DFT results

We ran DFT-PBEsol on Ga2As2Se3Te3 (P2/m) (-0.5% uniaxial strain along [010]) and found that its cell volume per atom is 24.1 A^3/atom.

We ran PET-OMat-S (machine-learned potential) on In5PSb4 (R3m) and found that its cell volume per atom is 34.5 A^3/atom.

We ran DFT-r2SCAN on VCrFe4Pt18 (I4/mmm) (remark: not the ground state) and found that its cell volume per atom is 14.7 A^3/atom.

We ran DFT-r2SCAN on C15 ZrCo2 (Fd-3m) (+0.5% biaxial strain in the (001) plane) and found that its cell volume per atom is 13.4 A^3/atom. In the lab, unstrained ZrCo2 (Fd-3m) shows a volume of 13.89 Å³/atom (diffraction).

When MgSc2Co (P4/mmm) is calculated with DFT (LDA), the cell volume per atom is 18.0 A^3/atom.

When CrFe2Mn5Mo4 (C2/m, no. 12) is calculated with DFT-r2SCAN, the cell volume per atom is 12.1 A^3/atom.

When ordered Sn0.75Si0.75Ge0.5C (P3m1, no. 156) (under 1 GPa) is calculated with DFT-r2SCAN, the cell volume per atom is 16.7 A^3/atom.

We ran DFT-r2SCAN on Al2As2Ga3N3 (Cm, no. 8) and found that its cell volume per atom is 14.9 A^3/atom.